Simulation summary

With M08-HX, we obtain for rhombohedral In₂Al₃AsP₄ (No. 160) (+1.6% biaxial strain in the (0001) plane) a theoretical band gap of 3.56 eV.
With r²SCAN, we obtain for Hf2TaMn3 (R-3m) a net moment of 0.67 μB/atom.
With MS1, we obtain for TiZr2C2 (Immm) (+1% biaxial strain in the (001) plane) a density of states within about 0.2 eV of the Fermi level of 0.499 states/eV per atom.
Calculations on orthorhombic Mo₄Au (No. 69) with EAM (force field) yield a volume of 16.0 Å³/atom.
With LDA (VWN), we obtain for 4H-SnS2 (P63mc) a theoretical band gap of 1.24 eV. In the lab, it shows a band gap of 2.22 eV (4-layer polytype, optical absorption).
With GW (G0W0@r2SCAN), we obtain for orthorhombic Ca₂CdPBi (No. 36) (-2.25% uniaxial strain along [100]) a theoretical smallest direct gap of 0.858 eV.
With N12-SX, we obtain for tetragonal CaPt₂GaPb (No. 129) a density of states within about 0.2 eV of the Fermi level of 0.334 states/eV per atom.
Calculations on Al2Te3 (I41md) (+3.6% uniaxial strain along [110], other dimensions held) with revPBE0 yield a theoretical band gap of 3.20 eV. In the lab, unstrained Al2Te3 (phase not stated) shows a band gap of 2.5 eV.
Calculations on trigonal Pb₃Nb₂SnO₉ (No. 164) with r2SCAN+rVV10 yield a volume of 13.4 Å³/atom.
Calculations on UCoGa5 (P4/mmm) (+2% uniaxial strain along [001]) with PBEsol+SOC yield a density of states within about 0.2 eV of the Fermi level of 0.878 states/eV per atom, an energy relative to the unstrained cell of 3.663 meV/atom and a uniaxial stress, positive in tension of 3.376 GPa.
Calculations on orthorhombic IrAsTe (No. 29) (-1.5% uniaxial strain along [010]) with r2SCANh yield an onset of strong absorption (10 per μm) of 2.454 eV, a reflectance at 589 nm of 41.50 %, a refractive index at 589 nm of 4.620, an extinction coefficient at 589 nm of 0.061, a refractive index at 193 nm of 2.004 and an extinction coefficient at 193 nm of 2.823.
With r2SCAN+D3(BJ), we obtain for rhombohedral C₄F₆ (No. 166) (at 1.5 GPa) a volume of 12.0 Å³/atom.
Calculations on orthorhombic Mn₄NbPtC₂ (No. 71) with r²SCAN yield a density of states within about 0.2 eV of the Fermi level of 0.612 states/eV per atom, a spin polarisation near the Fermi level of -14.76 % and a largest spin moment on one atom of 1.541 μB.
Calculations on tetragonal Gd₂CoAl₄Si₂ (No. 139) (+1.5% shear strain between [110] and [001]) with PBEsol yield a mean distance to the nearest neighbour of 2.585 Å, a shortest distance from Al to its first shell of neighbours of 2.401 Å and a longest distance from Al to its first shell of neighbours of 3.078 Å.
Calculations on hexagonal Ni₂SnSb (No. 187) with vdW-DF2 yield a density of states within about 0.2 eV of the Fermi level of 0.685 states/eV per atom and a mean Fermi velocity of 5.141 10⁵ m/s.
With SevenNet-0+D3(BJ) (machine-learned potential), we obtain for rhombohedral Ag₂MnSeO₆ (No. 146) (remark: without LO-TO splitting) a top optical phonon of 642 cm-1.
With r²SCAN, we obtain for rhombohedral ZnSiN₂ (No. 166) (on the lattice of ZnCN2) a mean distance to the nearest neighbour of 1.667 Å and a mean distance from the Si site to its 2 nearest neighbours of 1.546 Å.
With LDA, we obtain for trigonal Hf₂SnS₅Se (No. 156) (+3% biaxial strain in the (0001) plane, other dimensions held) a theoretical band gap of 0.61 eV.
Calculations on MgMn2C (R3m) with HISS yield a theoretical band gap of 0.00 eV.
With r²SCAN, we obtain for rhombohedral InGaAs₂ (No. 166) (+1.5% biaxial strain in the (11-20) plane) a theoretical band gap of 0.00 eV. In experiments on unstrained Ga0.5In0.5As (alloy, F-43m), the band gap is 0.81 eV.
With LDA, we obtain for tetragonal BaAu₂O₂ (No. 141) (remark: doubtful: it includes the strain energy of another functional's geometry) an energy of formation of -1.23 eV/atom.
With TASK, we obtain for NaBiTi2O6 (C2/m) a theoretical band gap of 3.68 eV. Experimentally, Bi0.5Na0.5TiO3 (rhombohedral perovskite, R3c) has a band gap of 3.07 eV (powder, UV-vis absorption).
Calculations on Co2ZrSi2 (I4/mmm) (+1.5% biaxial strain in the (100) plane) with r²SCAN (remark: doubtful) yield an energy relative to the unstrained cell of 6.669 meV/atom.
Calculations on orthorhombic WVS₄ (No. 35) with optB88-vdW yield a density of states within about 0.2 eV of the Fermi level of 0.518 states/eV per atom.